Computed values

orthorhombic La2SnSb [Cmcm] was studied in DFT (PBEsol), where its shear modulus equals 30 GPa and its Young's modulus equals 76 GPa.

A (11-20) slab of rhombohedral Zn3BeS4 [R3m] was studied in r²SCAN+rVV10, where its semilocal electron affinity equals 3.06 eV and its semilocal ionisation energy equals 6.23 eV.

Within RPA, on RPBE's structures, a (010) slab of orthorhombic SrNb2O4 [Pbcm] (sites: 1) is found to have an adsorption energy of H in the RPA of 0.22 eV.

orthorhombic BaY2S4 [Pnma] was studied in an optimally tuned hybrid with spin-orbit coupling, where its calculated band gap equals 3.3 eV.

A (10-11) slab of Cr2AlC MAX phase [P63/mmc] (without spin polarization) was studied in DFT-LDA, where its surface energy equals 2.7 J/m2.

Within RPBE, a (0001) slab of trigonal NaMg3Al8 [P3m1] (remark: on the first side of (0001), nearest to Al) is found to have an energy of H2's fragments side by side in RPBE of 0.17 eV.

Within r²SCANh, triclinic BaAg8Cd3Zn12Ga8S32 [P1] is found to have a volume of 22 Å³/atom.

In the lab, LaBiOS2 (P4/nmm) shows an optical gap of 1.0 eV (from a Tauc plot that assumes a direct transition, at an unstated temperature, by diffuse reflectance, on a powder) and a band gap of 1.0 eV (tetragonal layered, CeOBiS2 type, powder, diffuse reflectance). Within hybrid DFT (HSE06), tetragonal LaBiOS2 is found to have a calculated least direct gap of 1.25 eV and a calculated band gap with spin-orbit coupling of 0.68 eV.

Within DFT (r2SCAN), monoclinic K4As2Se5 [Cm] is found to have a volume of 36 Å³/atom.

trigonal SrGeTeO6 [P312] was studied in r²SCAN+rVV10, where its formation energy equals -2.0 eV/atom.

A (10-13) slab of hexagonal ErAuGe [P63mc] was studied in DFT (r2SCAN), where its surface energy equals 1.3 J/m2.

triclinic Ba15SrMn8I48 [P1] was studied in r²SCAN+U+rVV10, where its bulk modulus equals 21 GPa.

Within r²SCAN+rVV10, a neutral Te vacancy in AgCu2AsTe4 [I-42m] is found to have a change of the net moment by a vacancy of 0.00 μB.

Within the study of doping limits (r²SCAN, against HSE06's band edges), monoclinic ZnBeSi2N4 [Pc] is found to have a p-type doping limit above the valence-band top of 1.82 eV, a n-type doping limit below the conduction-band bottom of 1.87 eV and a lower doping limit of 1.82 eV.

A (10-11) slab of hexagonal Sr3FeN3 [P63/m] was studied in DFT (r2SCAN) (remark: on (10−11), N next to Sr, H to N and Sr), where its barrier to splitting adsorbed NH3 in r2SCAN equals 0.03 eV and its transition-state energy for splitting NH3 in r2SCAN equals -0.71 eV.

Within r²SCAN+rVV10, a (111) slab of cubic Li2MgGe [F-43m] (remark: may be polar) is found to have a surface energy of 0.8 J/m2.

Within band alignment in G0W0 (on r²SCAN's bands), a (211) slab of orthorhombic YMoB4 [Pbam] is found to have an ionisation energy by G0W0 of 4.59 eV and an electron affinity by G0W0 of 4.20 eV.

In experiments on Ga2.5As1.5Se1.5 (alloy, sphalerite, F-43m), the band gap is 1.6 eV (conductivity and Hall vs temperature). orthorhombic Ga5As3Se3 [Pmm2] was studied in DFT (r2SCAN), where its calculated band gap equals 0.9 eV.

hexagonal BaSn3O4 [P-62c] was studied in DFT (r2SCAN), where its mean surface energy of the equilibrium shape equals 0.46 J/m², its flatness of the equilibrium shape equals 1, its elongation of the equilibrium shape equals 1.62, its sphericity of the equilibrium shape equals 0.88 and its formation energy of a 5 nm particle equals -1.780 eV per atom.

A (301) slab of tetragonal YbSi3 [I4/mmm] was studied in DFT (r2SCAN), where its surface energy equals 1.1 J/m2.

Within DFT (r2SCAN), a (0001) slab of hexagonal Ba2PtZn [P63/mmc] is found to have an adsorption energy of whole N2 in r2SCAN of -0.45 eV.

Within DFT (r2SCAN), cubic TiV3 [Fm-3m] is found to have a density of 5.59 g/cm³, an energy above competing phases of 21 meV/atom, a cohesive energy of 4.67 eV/atom and a states at Fermi level of 1.18 per eV per atom.

PrPt4In [F-43m] was studied in DFT (r2SCAN), where its bulk modulus equals 167 GPa.

Within r²SCANh, Cu8InGa7O16 [C2/m] is found to have a calculated band gap with spin-orbit coupling of 2.03 eV, a density of 6.37 g/cm³ and an energy above competing phases of 14 meV/atom.